Calculated properties

ZnSnP2 (R3m); HSE; theoretical band gap 0.51 eV [observed: ZnSnP2 (I-42d): band gap 1.62 eV]
LiMnSiO4 (Imma); r²SCAN; theoretical band gap 1.04 eV
TaScYb$_2$O$_6$ (Fm$\bar{3}$m); HSE; theoretical band gap 2.38 eV
AlPO4 (C2/m); r2SCAN+rVV10; theoretical band gap 5.84 eV [observed: AlPO4 (phase not stated): optical gap 8.1 eV]
PbHgRa (P6$_3$mc); r²SCAN; theoretical band gap 0.00 eV
ReNbTe (F$\bar{4}$3m); HSE; theoretical band gap 0.58 eV
Mg$_2$LiNaF$_6$ (R3); DD-r2SCANH; theoretical band gap 13.89 eV
WTi$_2$Li$_2$OF$_{14}$ (I4$_1$/a); HSE; theoretical band gap 6.31 eV
Sm$_2$O$_3$ (R$\bar{3}$c); HSE (remark: 4f levels left out); theoretical band gap 5.47 eV [observed: Sm2O3 (phase not stated): band gap 4.9 eV]
ThO(CN2) (C2/m); HSE; theoretical band gap 3.93 eV
In$_2$ZnSe$_4$ (P$\bar{4}$2m); HSE; theoretical band gap 1.86 eV [observed: In2ZnSe4 (defect chalcopyrite, I-4): band gap 1.82 eV (photoelectric)]
Mg(PO$_2$F$_2$)$_2$·2H$_2$O (P$\bar{1}$); HSE06+D3; theoretical band gap 7.52 eV
AuCuSr$_2$As$_2$ (Pmmn); HSE; theoretical band gap 0.26 eV
YSrNI$_2$ (C2/m); HSE; theoretical band gap 3.33 eV
YNi2Ga3 (P6/mmm); r²SCAN; theoretical band gap 0.00 eV
BiAgSe$_2$ (P3m1); HSE; theoretical band gap 0.97 eV [observed: BiAgSe2 (P-3m1): band gap 0.6 eV (at an unstated temperature)]